Compound	Space group	Functional	Compression modulus [GPa]	experiment
rhombohedral Bi2Se3	R-3m	r2SCAN+rVV10	33	bulk modulus = 53 GPa (rhombohedral tetradymite, 300 K, high-pressure powder XRD)
NaLuF4	P1	r²SCAN	90	-
LuOs3B2	P6/mmm	GGA-PBE	263	-
monoclinic BaSe<sub>2</sub> (barium diselenide)	C2/c, no. 15	r2SCAN+rVV10	35	-
TlNbOCl4	C2	r2SCAN+rVV10	22	-
orthorhombic FeO<sub>2</sub> (iron dioxide)	Pbca, no. 61	r2SCAN+U	187	-
lithium niobate-type magnesium titanium trioxide	-	r²SCAN	176	MgTiO3 (R-3): bulk modulus = 161 GPa (single crystal, high-pressure single-crystal X-ray diffraction)
hexagonal RhTi<sub>3</sub>C<sub>2</sub>	P6<sub>3</sub>/mmc, no. 194	r²SCAN	221	-
hexagonal Laves phase Be<sub>2</sub>W	-	r²SCAN	228	-
cubic CaLiN	F-43m, no. 216	r²SCAN	77	-
Os3Ir2Cu3	R3m	r²SCAN	280	-
monoclinic SbO<sub>2</sub>F	P2<sub>1</sub>/c, no. 14	r2SCAN+rVV10	66	-